At the rVV10 level, WZrSeTe$_3$ in P3m1 (remark: without LO-TO splitting) shows a highest phonon wavenumber at q = 0 (without LO–TO splitting) of 244 1/cm.

At the r2SCAN meta-GGA level, Li$_3$PSe$_4$ in Pmn2$_1$ (under 1.5 GPa) (remark: without LO-TO splitting) shows a highest phonon wavenumber at q = 0 (without LO–TO splitting) of 458 1/cm.

According to EAM (force field), Pd$_2$Pt in P$\bar{3}$m1 (+3% biaxial strain in (0001), no Poisson relaxation) (remark: without LO-TO splitting) has a highest phonon wavenumber at q = 0 (without LO–TO splitting) of 167 1/cm.

According to MACE-MPA-0 (machine-learned potential), AlB2-type YSi$_2$ (remark: without LO-TO splitting) has a highest phonon wavenumber at q = 0 (without LO–TO splitting) of 363 1/cm.

At the PET-OMat-S (machine-learned potential) level, Sc2AuAl in P4/mmm (remark: without LO-TO splitting) shows a highest phonon wavenumber at q = 0 (without LO–TO splitting) of 256 1/cm.

According to DFT (PBEsol), CuNiRhHf in Pmmm (ε$_{biax}$ = +1.6% in the (001) plane) (remark: without LO-TO splitting) has a highest phonon wavenumber at q = 0 (without LO–TO splitting) of 241 1/cm.

At the MACE-MPA-0 (machine-learned potential) level, ZnAu$_2$SiTe$_4$ in I$\bar{4}$ (remark: without LO-TO splitting) shows a highest phonon wavenumber at q = 0 (without LO–TO splitting) of 269 1/cm.

According to r2SCAN meta-GGA, Ga$_3$La$_2$Sc in P4/mmm (remark: without LO-TO splitting) has a highest phonon wavenumber at q = 0 (without LO–TO splitting) of 191 1/cm.

At the DFT (PBEsol) level, Cd$_2$AgSc in Fm$\bar{3}$m (ε$_{biax}$ = +1.6% in the (111) plane) (remark: without LO-TO splitting) shows a highest phonon wavenumber at q = 0 (without LO–TO splitting) of 213 1/cm.

According to MACE-MPA-0 (machine-learned potential), GaCu$_3$Sr in I4mm (remark: without LO-TO splitting) has a highest phonon wavenumber at q = 0 (without LO–TO splitting) of 178 1/cm.

At the PET-MAD-S 1.6 (machine-learned potential) level, SnInPdMg in P3m1 (remark: without LO-TO splitting) shows a highest phonon wavenumber at q = 0 (without LO–TO splitting) of 226 1/cm.

According to BEEF-vdW, NiPtAg2O4 in P2/m (+3% uniaxial strain along [010], other dimensions held) (remark: without LO-TO splitting) has a highest phonon wavenumber at q = 0 (without LO–TO splitting) of 598 1/cm.

According to DFT-LDA, beta-As2Te3 in R-3m (+1.6% biaxial strain in the (0001) plane, other dimensions held) (remark: without LO-TO splitting) has a highest phonon wavenumber at q = 0 (without LO–TO splitting) of 191 1/cm. In experiments on unstrained As2Te3 (R-3m), the highest zone-centre phonon is 198.3 cm⁻¹ (powder, 295 K, Raman scattering).

According to HSE06 hybrid DFT, PbCuY$_3$S$_7$ in P6$_3$ (remark: without LO-TO splitting) has a highest phonon wavenumber at q = 0 (without LO–TO splitting) of 360 1/cm.

At the HSE06 hybrid DFT level, CdLiNaO$_2$ in C2/m (ε$_{biax}$ = +2.25% in the (001) plane) (remark: without LO-TO splitting) shows a highest phonon wavenumber at q = 0 (without LO–TO splitting) of 550 1/cm.

At the DFT (PBEsol) level, TaInO$_4$ in Cmmm (uniaxial [100] strain of +1%) (remark: without LO-TO splitting) shows a highest phonon wavenumber at q = 0 (without LO–TO splitting) of 781 1/cm. Measurements on unstrained TaInO4 (P2/c) find a highest zone-centre phonon of 829 cm⁻¹ (powder, Raman scattering).

At the HSE06 hybrid DFT level, Au$_2$TiHf in P4mm (remark: without LO-TO splitting) shows a highest phonon wavenumber at q = 0 (without LO–TO splitting) of 260 1/cm.

At the DFT (PBEsol) level, Cd$_4$S$_2$SeTe in R3m (uniaxial [1$\bar{1}$00] strain of -0.75%) (remark: without LO-TO splitting) shows a highest phonon wavenumber at q = 0 (without LO–TO splitting) of 286 1/cm.

At the DFT (PBEsol) level, Al$_2$CaB$_2$O$_7$ in R32 (remark: without LO-TO splitting) shows a highest phonon wavenumber at q = 0 (without LO–TO splitting) of 1272 1/cm.

At the r2SCAN+D3(BJ) level, pyrite-type SiN$_2$ (uniaxial [111] strain of -1%) (remark: without LO-TO splitting) shows a highest phonon wavenumber at q = 0 (without LO–TO splitting) of 1047 1/cm.

According to r2SCAN meta-GGA, FeB-type MnB in Pnma (remark: without LO-TO splitting) has a highest phonon wavenumber at q = 0 (without LO–TO splitting) of 777 1/cm.

At the BEEF-vdW level, In$_2$PtPd in Fm$\bar{3}$m (remark: without LO-TO splitting) shows a highest phonon wavenumber at q = 0 (without LO–TO splitting) of 136 1/cm.

At the HSE06 hybrid DFT level, Ir2RhAl3 in Cmmm (remark: without LO-TO splitting) shows a highest phonon wavenumber at q = 0 (without LO–TO splitting) of 373 1/cm.

According to r2SCAN meta-GGA, MgSe in R3m (uniaxial [1$\bar{1}$00] strain of -0.8%) (remark: doubtful: differences from other cells or methods may come from unequal k-meshes, smearings or other settings; without LO-TO splitting) has a highest phonon wavenumber at q = 0 (without LO–TO splitting) of 314 1/cm.